DFT results

Formula  Symmetry  Case  Functional  Result  measured
rhombohedral KNbO3  R3m  +1% uniaxial strain along [0001]  DFT (PBE)  cell volume per atom 13.5 Å3/atom  unstrained KNbO3 (P4mm): volume 12.98 Å³/atom (diffraction)
δ-WN  P-6m2  on the lattice of WC  optB88-vdW  calculated E_gap 0.00 eV  -
TaW3  Cmmm, #65  -  DFT (PBEsol)  density of states N(E) averaged over approximately E_F ± 0.2 eV 0.383 states/eV per atom; average band velocity magnitude at E_F 7.543 10⁵ m/s; modulus of rigidity (Hill average) 131.8 GPa; Young's modulus (Voigt–Reuss–Hill average) 344.0 GPa; Hill-averaged Poisson ratio 0.305; longitudinal sound speed in the polycrystalline material 4.990 km s⁻¹  -
LiCu2P2  I4/mmm, #139  -  DFT (r2SCAN)  ρλ product along [001] 16.54 10⁻¹⁶ Ω m²  -
ScAl2N3  I-4m2, #119  -  DFT (PBEsol)  electron effective mass 0.45 m_e  -
CaH2  Fm-3m  -  DFT (PBEsol)  longitudinal sound speed in the polycrystalline material 7.052 km s⁻¹; transverse wave speed c_T in a polycrystalline solid 4.253 km s⁻¹; Debye temperature from elastic wave velocities 597.1 K  -
wurtzite AlN  P63mc  -  DFT (PBEsol)  electron effective mass 0.30 m_e  -
PtAg3  Pmmm, #47  -  PET-MAD-S 1.6 (machine-learned potential)  lowest optical-branch frequency at the BZ center (negative for an imaginary mode) 62.00 cm^-1  -